{"compound": "LiRuGa2", "space_group": "#225", "method": "r²SCAN", "resistivity ρ at 300 K [μΩ cm]": 23.2}
{"compound": "Hf2Ru", "space_group": "P-3m1", "method": "MS1", "mean atomic volume [A^3/atom]": 17.9}
{"compound": "HfPd2In", "space_group": "Fm-3m", "method": "PET-OMAD-S (machine-learned potential)", "remark": "without LO-TO splitting", "maximum zone-center phonon frequency (no LO-TO splitting) [cm^-1]": 155}
{"compound": "monoclinic HfO2", "space_group": "#14", "experimental value": "thermal conductivity = 1.67 W/(m K) (monoclinic, 311 K)", "method": "GGA-PBEsol", "lowest optical phonon frequency at Γ (imaginary shown as negative) [cm^-1]": 118.3, "orientation-averaged phonon thermal conductivity at 300 K [W m⁻¹ K⁻¹]": 12.64, "mean κ_lat of the monoisotopic crystal at T = 300 K [W m⁻¹ K⁻¹]": 12.69}
{"compound": "SrAg5Zn", "space_group": "I-4m2", "method": "HSE12s", "theoretical electronic band gap [eV]": 0.00}
{"compound": "YBiO2S", "space_group": "#156", "method": "GGA-PBEsol", "lowest optical phonon frequency at Γ (imaginary shown as negative) [cm^-1]": 95.47, "average high-frequency dielectric constant": 7.421, "orientation-averaged phonon thermal conductivity at 300 K [W m⁻¹ K⁻¹]": 5.670, "300 K lattice thermal conductivity (LTC) transverse to the c axis [W m⁻¹ K⁻¹]": 6.142, "phonon thermal conductivity along the c-axis at 300 K [W m⁻¹ K⁻¹]": 4.726, "mean κ_lat of the monoisotopic crystal at T = 300 K [W m⁻¹ K⁻¹]": 5.677}
{"compound": "TaNbW8Mo2", "space_group": "#8", "method": "HSE", "E_form [eV/atom]": -0.07}
{"compound": "ScRh3", "space_group": "#194", "method": "HSE", "D(E) averaged from about 0.2 eV below to about 0.2 eV above EF [states/eV per atom]": 0.440, "GH [GPa]": 96.24, "Young's modulus E in the Hill approximation [GPa]": 249.8, "elastic modulus C11 [GPa]": 349.3, "elastic modulus C12 [GPa]": 142.3, "elastic modulus C13 [GPa]": 117.1}
{"compound": "NbZn2Si", "space_group": "#123", "method": "GGA-PBEsol", "Debye temperature derived from elastic moduli [K]": 406.7}
{"compound": "Ga3BP4", "space_group": "#115", "system": "under biaxial strain of +2.25% in the (001) plane, other dimensions fixed", "method": "HSE", "mean distance to the closest neighbouring atom [Å]": 2.279, "minimum distance from Ga to its nearest neighbors [Å]": 2.352, "distance from gallium to the furthest atom in its first coordination sphere [Å]": 2.362}
{"compound": "Sc2S2BrI", "space_group": "Pmm2", "method": "r2SCAN+D3(BJ)", "remark": "without LO-TO splitting", "maximum zone-center phonon frequency (no LO-TO splitting) [cm^-1]": 337}
{"compound": "In2GaAsSb2", "space_group": "#156", "system": "(0001) in-plane biaxial strain of -0.75%", "method": "SevenNet-0+D3(BJ) (machine-learned potential)", "remark": "without LO-TO splitting", "maximum zone-center phonon frequency (no LO-TO splitting) [cm^-1]": 201}
{"compound": "RhPtAl2", "space_group": "#123", "method": "GGA-PBEsol", "lowest optical phonon frequency at Γ (imaginary shown as negative) [cm^-1]": 91.14}
{"compound": "AlBN2", "space_group": "#115", "system": "+1.5% shear, axes [100] and [001]", "method": "r²SCAN", "theoretical electronic band gap [eV]": 3.62}
{"compound": "B2 RuAl", "space_group": "Pm-3m", "system": "+1% biaxial strain in the (110) plane, other dimensions held", "experimental value": "unstrained RuAl (Pm-3m): resistivity = 14.3 μΩ cm (polycrystal, 300 K, van der Pauw)", "method": "r²SCAN", "resistivity ρ at 300 K [μΩ cm]": 7.3}
{"compound": "PbHg4Se5", "space_group": "#44", "method": "r²SCAN", "mean atomic volume [A^3/atom]": 31.3}